Computed values

compound  symmetry  system  measured  method  remark  result
trigonal HfCrN$_{2}$  P3m1, trigonal  fixed HfWN$_{2}$ cell  -  r²SCAN  -  density of states within about 0.2 eV of the Fermi level 0.615 states/eV per atom; mean Fermi velocity 2.804 10⁵ m/s; spin polarisation near the Fermi level -21.87 %; largest spin moment on one atom 3.064 μB
trigonal AlB$_{2}$P$_{2}$Sb  P3m1, trigonal  5 GPa  -  HSE06@PBE  -  calculated band gap 0.94 eV
WMoSe4  -  sheet, +3% biaxial strain in its plane  -  GFN1-xTB (tight binding)  without LO-TO splitting  highest zone-center phonon frequency 296 cm-1
rock-salt TaC  Fm-3m  -  volume 11.04 Å³/atom (diffraction)  GGA-PBE  -  volume 11.1 Å³/atom
Sc2LuAlO6  P-6m2  at 1.5 GPa  -  optB88-vdW  -  calculated smallest direct gap 3.552 eV
monoclinic ordered SnS$_{1.25}$Se$_{0.75}$  Cm, monoclinic  +1.6% uniaxial strain parallel to [100]  unstrained SnS1.25Se0.75 (alloy, P-3m1): optical gap 1.71 eV (300 K, piezoreflectance)  HSE06@PBE  -  calculated smallest direct gap 1.180 eV
trirutile magnesium tantalate  -  +3.6% uniaxial strain parallel to [001]  -  PET-MAD-S 1.6 (machine-learned potential)  -  energy relative to the unstrained cell 13.42 meV/atom; uniaxial stress, positive in tension 10.47 GPa
orthorhombic PHF$_{2}$  P2$_{1}$2$_{1}$2$_{1}$, orthorhombic  under biaxial strain of -2% in the (001) plane  -  PBE0@PBE  -  calculated smallest direct gap 4.767 eV
trigonal PdCo$_{2}$Si$_{6}$  P-3m1, trigonal  under biaxial strain of -3% in the (10-10) plane  -  DFT-LDA  -  lattice constant c 9.467 Å; density 5.559 g/cm³; mean distance to the nearest neighbour 2.262 Å; shortest distance from Pd to its first shell of neighbours 2.399 Å; longest distance from Pd to its first shell of neighbours 2.528 Å; strain normal to the (10-10) plane 4.167 %
Pd4GeHf  P-6m2  -  -  r²SCAN  -  density of states within about 0.2 eV of the Fermi level 0.546 states/eV per atom
Cs2Au2I3Cl3  Fmm2  -  -  DFT-LDA  -  hole mass (harmonic mean over directions) 1.244 m_e
trigonal PtNiCu$_{3}$  P3m1, trigonal  -  -  GGA-PBEsol  -  Drude plasma energy (mean over directions) 3.888 eV; Drude plasma energy (in the basal plane) 3.150 eV; Drude plasma energy (along c) 5.052 eV; resistivity times mean free path, ρλ (mean over directions) 13.10 10⁻¹⁶ Ω m²; resistivity times mean free path, ρλ (in the basal plane) 16.30 10⁻¹⁶ Ω m²; resistivity times mean free path, ρλ (along c) 9.409 10⁻¹⁶ Ω m²
trigonal Zn$_{3}$S$_{2}$Se  P3m1, trigonal  -  -  r2SCAN0+D4  -  calculated smallest direct gap 3.444 eV
RhPt2Ni  P3m1  -  -  PET-OMat-S (machine-learned potential)  -  lowest optical phonon at the zone centre (negative if imaginary) 36.22 cm⁻¹
B4 zinc oxide  -  -  -  PET-OMat-S (machine-learned potential)  -  lowest optical phonon at the zone centre (negative if imaginary) 96.80 cm⁻¹
monoclinic Ga$_{2}$Al$_{2}$GeO$_{8}$  C2/m, monoclinic  +1.2% uniaxial strain parallel to [001]  -  GGA-PBE  -  hole mass (harmonic mean over directions) 3.443 m_e; energy relative to the unstrained cell 0.988 meV/atom; uniaxial stress, positive in tension 2.600 GPa
rhombohedral Li$_{2}$OsFeN$_{6}$  R-3, rhombohedral  16 GPa  -  GGA-PBE  -  density of states within about 0.2 eV of the Fermi level 0.565 states/eV per atom; spin polarisation near the Fermi level 9.12 %; largest spin moment on one atom 0.268 μB
trigonal ZrMoN$_{2}$  P-3m1, trigonal  2.5 GPa  -  GGA-PBEsol  doubtful  density of states within about 0.2 eV of the Fermi level 0.319 states/eV per atom
hexagonal ZrSiC$_{2}$  P6$_{3}$mc, hexagonal  -  -  SevenNet-0 (machine-learned potential)  -  volume 13.4 Å³/atom
rhombohedral Ba$_{2}$LaTaO$_{6}$  R-3, rhombohedral  (0001) in-plane biaxial strain of +4.5%, no out-of-plane cell relaxation  -  r²SCAN  without LO-TO splitting  highest zone-center phonon frequency 712 cm-1
cubic EuCoZn$_{12}$  Fm-3c, cubic  -  -  PBE+U  -  net magnetic moment 0.53 μB/atom
monoclinic Cd$_{2}$SO$_{4}$  P2/c, monoclinic  -  -  GGA-PBE  -  mean distance from the Cd site to its 4 nearest neighbours 2.450 Å
kesterite-type CZTSe  -  -1% uniaxial strain parallel to [110]  unstrained Cu2ZnSnSe4 (I-4): density 5.67 g/cm³; unstrained Cu2ZnSnSe4 (I-4): a = 5.694, c = 11.353 Å (300 K, powder XRD)  GGA-PBEsol  -  lattice constant c 11.40 Å; density 5.751 g/cm³; mean distance to the nearest neighbour 2.418 Å; shortest distance from Sn to its first shell of neighbours 2.587 Å; longest distance from Sn to its first shell of neighbours 2.591 Å; mean transverse strain 0.322 %
trigonal ordered AlP$_{0.5}$Sb$_{0.5}$  P3m1, trigonal  -3% uniaxial strain parallel to [11-20]  -  GGA-PBEsol  -  mean transverse strain 0.717 %
orthorhombic Ir$_{3}$Pt  Imm2, orthorhombic  -  -  GGA-PBEsol  -  volume 14.4 Å³/atom
RhPtCo3Al10  Pm  +1.5% biaxial strain in the (001) plane  -  GGA-PBEsol  -  lattice constant a 5.056 Å; lattice constant b 4.217 Å; lattice constant c 11.42 Å; density 5.195 g/cm³; mean distance to the nearest neighbour 2.445 Å; shortest distance from Co to its first shell of neighbours 2.368 Å
cubic cadmium telluride (CdTe)  Fm-3m, cubic  fixed SnTe cell  -  GGA-PBEsol  -  mean distance to the nearest neighbour 3.145 Å; mean distance from the Cd site to its 6 nearest neighbours 3.145 Å
hexagonal Y$_{2}$InGaSe$_{6}$  P-6m2, hexagonal  6 GPa  -  PET-OMat-S (machine-learned potential)  -  volume 25.7 Å³/atom
monoclinic Ta$_{3}$Mo$_{2}$CrN$_{6}$  C2/m, monoclinic  under biaxial strain of -1.5% in the (001) plane  -  GGA-PBE  -  density of states within about 0.4 eV of the Fermi level 0.374 states/eV per atom; energy relative to the unstrained cell 10.06 meV/atom; mean in-plane stress, positive in tension -10.41 GPa
tetragonal scandium niobate (ScNbO$_{4}$)  P-4m2, tetragonal  -  -  RPBE  -  volume 11.1 Å³/atom
molybdenum disulphide (MoS$_{2}$)  -  ultrathin sheet, +1.6% in-plane uniaxial strain perpendicular to the shortest lattice vector, other dimensions fixed  -  PET-OMAD-S (machine-learned potential)  -  energy relative to the unstrained cell 2.523 meV/atom; uniaxial stress, positive in tension 1.885 N/m
Ge3Si  P-4m2  -1% uniaxial strain along [001]  -  r²SCAN  -  energy relative to the unstrained cell 0.903 meV/atom; uniaxial stress, positive in tension -1.110 GPa